Benchmark for C2H2AgN3 (P-1)

### Volume
| source | value | notes |
|---|---|---|
| r²SCAN+rVV10 | 11.47 Å³/atom | calculated |
| lab | 12.23 Å³/atom | 293 K, diffraction |